Calculated properties

formula & space group & case & expt. & method & remark & result \\
\hline
NbAl & Fd-3m & on the lattice of WAl & - & HSE12 & - & DOS near E$_{F}$ (about ±0.2 eV) 0.382 states/eV per atom \\
Zr$_{2}$MoAu & P4/mmm & [100], [001] shear strain component = +1.5% & - & hybrid DFT (HSE06) & without LO-TO splitting & highest phonon wavenumber at q = 0 (without LO–TO splitting) 237 1/cm \\
MgZrTa & Cmme & - & - & DFT (LDA) & - & DOS near E$_{F}$ (about ±0.2 eV) 1.002 states/eV per atom \\
LiZrPdGa & F-43m & - & - & WC & - & m$_{h}$* (harmonic average over directions) 0.692 m_0 \\
KBa2InBr6 & R3 & - & - & B1WC & - & computed direct band gap 4.559 eV \\
Ru$_{2}$AlSn & P4/mmm & - & - & AM05 & - & DOS near E$_{F}$ (about ±0.4 eV) 0.523 states/eV per atom \\
CaPb$_{3}$Ga$_{4}$O$_{10}$ & P1 & - & - & DFT (PBEsol) & without LO-TO splitting & highest phonon wavenumber at q = 0 (without LO–TO splitting) 739 1/cm \\
MgZn$_{2}$O$_{3}$ & Cc & - & MgZn2O3 (alloy, P63mc): band gap 3.99 eV (film, optical transmission) & hybrid DFT (HSE06) & - & computed E$_{gap}$ 3.3 eV \\